DFT results

## 2H-CuInO2 (space group #194), +3% [0001] uniaxial strain
PET-OMAD-S (machine-learned potential) results
volume per atom: 13.7 Å³/atom
lab value: unstrained CuInO2 (R-3m): volume = 13.60 Å³/atom (diffraction)

## SrMgOsO4 (space group I4mm)
MACE-MPA-0 (machine-learned potential) results
volume per atom: 12.9 Å³/atom

## NbW (space group #221)
GGA-PBE results
volume per atom: 17.1 Å³/atom

## HfZrCu (space group #107)
GGA-PBEsol results
volume per atom: 18.4 Å³/atom

## TaWCN (space group #160)
SevenNet-0 (machine-learned potential) results
volume per atom: 11.0 Å³/atom

## B2 ScPt (space group Pm-3m)
LDA results
volume per atom: 16.9 Å³/atom
lab value: volume = 17.48 Å³/atom (diffraction)

## SiC (space group #156)
WC results
volume per atom: 10.7 Å³/atom
lab value: SiC (R3m): volume = 10.33 Å³/atom (diffraction)

## 2H-CuGaO2, -1% (0001) biaxial strain
WC results
volume per atom: 10.9 Å³/atom
lab value: unstrained CuGaO2 (R-3m): volume = 11.32 Å³/atom (diffraction)

## Ge3Si5 (space group #160)
GGA-PBEsol results
volume per atom: 21.0 Å³/atom

## HfNb3CN3 (space group Amm2)
r²SCAN results
volume per atom: 11.2 Å³/atom

## CdGa2S4 (space group #227), +2.4% [001] uniaxial strain
MACE-MPA-0+D3(BJ) (machine-learned potential) results
volume per atom: 19.9 Å³/atom
lab value: unstrained CdGa2S4 (I-4): volume = 22.37 Å³/atom (diffraction)

## PbCuTe2 (space group #123)
PET-OMat-S (machine-learned potential) results
volume per atom: 28.7 Å³/atom